| Compound | Symmetry | Case | Functional | Remark | Result | experiment |
|---|---|---|---|---|---|---|
| ZrMoO4F2 | Pmmm | - | RPBE | - | formation enthalpy -2.52 eV per atom | - |
| AuAlI4 | R-3m | at 2 GPa | PBE+D3(BJ) | - | volume per atom 29.1 Å³/atom | - |
| tetragonal Ba₂SbVO₆ | P4/mmm, #123 | no spin | LAK | doubtful: the average over energy may be far from the value at the Fermi level itself, and can even change the other way | average DOS within approximately ±0.4 eV of the Fermi level 0.393 states/eV per atom | - |
| tetragonal SnPb₂S₂Se | I4mm, #107 | +1% uniaxial strain along [100] | GGA-PBEsol | - | energy difference ΔE with respect to the unstrained lattice 0.474 meV/atom; axial stress under uniaxial loading (tensile positive) 0.603 GPa | - |
| CsCl-type ruthenium monoaluminide | - | +1.2% biaxial strain in the (001) plane | GGA-PBEsol | - | volume per atom 13.4 Å³/atom | unstrained RuAl (Pm-3m): volume 13.39 Å³/atom (diffraction) |
| rhombohedral Cr₂GaCuSe₆ | R3, #146 | +1% uniaxial strain along [0001], other dimensions held | GGA-PBE | - | net magnetization 0.44 μ_B/atom | - |
| orthorhombic Hf₂K₂O₅ | Pnna, #52 | -0.75% biaxial strain in the (001) plane | PET-MAD-S 1.6 (machine-learned potential) | - | volume per atom 14.9 Å³/atom | - |
| NaBiPb2O6 | P4mm | on the lattice of NaBiZr2O6 | r²SCAN | - | theoretical minimum direct energy gap 0.843 eV | - |
| monoclinic MoWSe₄ | C2/m, #12 | -1.5% uniaxial strain along [010] | GFN1-xTB (tight binding) | doubtful | CBM effective mass 0.76 m₀ | - |
| trigonal SnHf₃S₈ | P3̄m1, #164 | - | rVV10 | - | CBM effective mass 0.57 m₀ | - |
| trigonal Pb₃Ge₁₃ | P3m1, #156 | - | MACE-MPA-0 (machine-learned potential) | - | volume per atom 26.5 Å³/atom | - |
| tetragonal AlCuTi₂ | P4/mmm, #123 | +1% biaxial strain in the (001) plane, other dimensions held | DFT-LDA | - | average DOS within approximately ±0.2 eV of the Fermi level 1.021 states/eV per atom | - |
| MoPt2-type Pt₂W | - | - | r²SCAN | - | lowest zone-center optical phonon frequency (negative if imaginary) 109.7 1/cm | - |
| rocksalt silver monoiodide | - | - | PET-MAD-S 1.6 (machine-learned potential) | - | volume per atom 29.2 Å³/atom | AgI (P6mm): volume 34.45 Å³/atom (diffraction) |
| rhombohedral PbZnAg₄Li₂ | R3̄m, #166 | -2.4% biaxial strain in the (0001) plane | rSCAN | - | theoretical E_gap 0.00 eV | - |
| monoclinic Ta₃CN₂ | C2/m, #12 | +1% uniaxial strain along [100], other dimensions held | r²SCAN | doubtful: the cell may not be fully relaxed | minimum distance from Ta to its nearest neighbors 2.159 Å; distance from Ta to its farthest first-shell neighbor 2.408 Å | - |